DFT results

crystal  space group  system  experiment  method  remark  highest-frequency Γ mode without LO–TO splitting [cm-1]
GeC  P3m1  -1.5% (0001) biaxial strain  -  GFN1-xTB (tight binding)  without LO-TO splitting  689
rock-salt TiN  Fm-3m  -  -  DFT (PBE)  without LO-TO splitting  507
NbVN2  Pmm2  -  -  DFT (PBE)  without LO-TO splitting  612
C  Fd-3m  -  highest zone-centre phonon 1332 cm⁻¹ (diamond, single crystal, T2g, Raman)  PET-OMAD-S (machine-learned potential)  without LO-TO splitting  1272
ordered Ga0.5Al0.5P  P3m1  uniaxial strain ∥ [0001]: +1.6%  -  r2SCAN meta-GGA  without LO-TO splitting  437
CaCdF4  P4/mmm  +0.8% (100) biaxial strain  -  DFT-LDA  doubtful; without LO-TO splitting  402
wurtzite InN  P63mc  +3% biaxial strain in the (10-10) plane, other dimensions held  InN (F-43m): highest zone-centre phonon 457 cm⁻¹ (film, Raman scattering)  SevenNet-l3i5+D3(BJ) (machine-learned potential)  without LO-TO splitting  527
SnHfO3  Pm-3m  -  -  PBE+U  without LO-TO splitting  562